Calculated properties

1. Ru2MnSn (space group Fm-3m): MACE-MPA-0 (machine-learned potential) (remark: not the ground state) isotropic aggregate VP 5.709 km s⁻¹, shear sound speed (polycrystalline) 3.059 km s⁻¹, Debye temperature (elastic) 410.1 K
2. cubic perovskite NaO₃Sb: DFT-LDA isotropic aggregate VP 7.673 km s⁻¹, shear sound speed (polycrystalline) 4.572 km s⁻¹, Debye temperature (elastic) 663.8 K
3. CoHfF6 (space group Fm-3m): PET-OMat-S (machine-learned potential) isotropic aggregate VP 5.301 km s⁻¹, shear sound speed (polycrystalline) 2.699 km s⁻¹, Debye temperature (elastic) 352.9 K
4. HfIr3 (space group Pm-3m): MACE-MPA-0 (machine-learned potential) isotropic aggregate VP 4.868 km s⁻¹, shear sound speed (polycrystalline) 2.761 km s⁻¹, Debye temperature (elastic) 365.2 K
5. Ca3CSe (space group Pm-3m): DFT (PBEsol) (remark: doubtful) isotropic aggregate VP 5.905 km s⁻¹, shear sound speed (polycrystalline) 3.686 km s⁻¹, Debye temperature (elastic) 422.7 K
6. cubic CsSrBr3 (space group Pm-3m): CHGNet 0.3.0 (machine-learned potential) isotropic aggregate VP 2.328 km s⁻¹, shear sound speed (polycrystalline) 1.084 km s⁻¹, Debye temperature (elastic) 102.6 K
7. AlHf₂KO₆ (space group Fm3̄m, No. 225): MACE-MPA-0 (machine-learned potential) isotropic aggregate VP 6.157 km s⁻¹, shear sound speed (polycrystalline) 3.293 km s⁻¹, Debye temperature (elastic) 453.6 K
8. PtAs2 (space group Pa-3): MACE-MPA-0 (machine-learned potential) isotropic aggregate VP 4.772 km s⁻¹, shear sound speed (polycrystalline) 2.622 km s⁻¹, Debye temperature (elastic) 329.6 K [measured: Debye temperature 325 K (approximate)]
9. AgAlRhRu (space group F4̄3m, No. 216): SevenNet-0 (machine-learned potential) isotropic aggregate VP 4.408 km s⁻¹, shear sound speed (polycrystalline) 1.148 km s⁻¹, Debye temperature (elastic) 158.1 K
10. zinc-blende BiGa: PET-OMAD-S (machine-learned potential) isotropic aggregate VP 2.848 km s⁻¹, shear sound speed (polycrystalline) 1.439 km s⁻¹, Debye temperature (elastic) 151.8 K
11. cubic Laves phase Au₂Pb: PET-MAD-S 1.6 (machine-learned potential) isotropic aggregate VP 2.615 km s⁻¹, shear sound speed (polycrystalline) 0.896 km s⁻¹, Debye temperature (elastic) 108.5 K [measured: Au2Pb (Pbcn): Debye temperature 140 K (from the low-temperature heat capacity, on a single crystal)]
12. fcc Pd: MEAM (force field) isotropic aggregate VP 4.673 km s⁻¹, shear sound speed (polycrystalline) 2.035 km s⁻¹, Debye temperature (elastic) 279.3 K [measured: longitudinal speed of sound 4.68 km/s, transverse speed of sound 2.005 km/s (cubic, 0 K), Debye temperature 274 K (bulk value)]